## Pt (space group Fm-3m)
r2SCAN+rVV10 results
electronic DOS in a window of about ±0.2 eV centered on the Fermi energy: 1.729 states/eV per atom
Fermi velocity averaged over the Fermi surface: 4.341 10⁵ m/s
Hill shear modulus: 58.38 GPa
VRH Young's modulus: 163.9 GPa
elastic stiffness constant C11: 346.4 GPa
elastic stiffness constant C12: 252.5 GPa
observed: shear modulus 64 GPa (fcc), Young's modulus 170 GPa (fcc), C11 347 GPa (fcc), C12 254 GPa (extrapolated to 0 K)

## MoSeTe, sheet, -1.2% biaxial strain in its plane
PBEsol results
mean nearest-neighbour distance: 2.579 Å
thickness t measured between outermost atomic centres: 3.505 Å
smallest first-neighbour distance of selenium: 2.522 Å
maximum distance from Se to its first-shell neighbors: 2.522 Å

## Ag2NiSn (space group Pm), +1.5% isotropic strain within the (001) plane
r2SCAN results
electronic DOS in a window of about ±0.2 eV centered on the Fermi energy: 0.397 states/eV per atom
E_strained − E_unstrained: 2.595 meV atom⁻¹
mean in-plane normal stress in the tension-positive convention: 1.587 GPa

## Al2Cu (space group P4/mmm)
SCAN results
electronic DOS in a window of about ±0.2 eV centered on the Fermi energy: 0.275 states/eV per atom
Fermi velocity averaged over the Fermi surface: 10.76 10⁵ m/s